[PBEsol] ordered W₀.₅Mo₀.₅Si₂ (No. 65): average DOS within approximately ±0.2 eV of the Fermi level = 0.083 states/eV per atom
[PBE] In4SSe5, sheet: hole effective mass (harmonic mean over directions) = 0.447 m0
[PBEsol] Ca₂Bi (No. 139): V/N = 32.1 Å³/atom [measured: volume = 30.71 Å³/atom (diffraction)]
[r2SCAN] ordered Ge₀.₂₅Si₀.₇₅O₂ (No. 12), +1% biaxial strain in the (100) plane: calculated energy gap = 4.12 eV
[PBE] ZrNbO₄ (No. 123) (remark: doubtful: it includes the strain energy of another functional's geometry): E_f = -2.76 eV/atom
[r²SCAN+rVV10] zincblende PbTe (No. 216): V/N = 47.4 Å³/atom [measured: PbTe (Fm-3m): volume = 33.60 Å³/atom (diffraction)]
[LDA] 1T-HfSe₂, +3% biaxial strain in the (0001) plane (remark: doubtful: the gap is so narrow that the bands may be inverted): electron effective mass = 0.51 m0
[PBE] wurtzite AlN (No. 186): hole effective mass (harmonic mean over directions) = 0.651 m0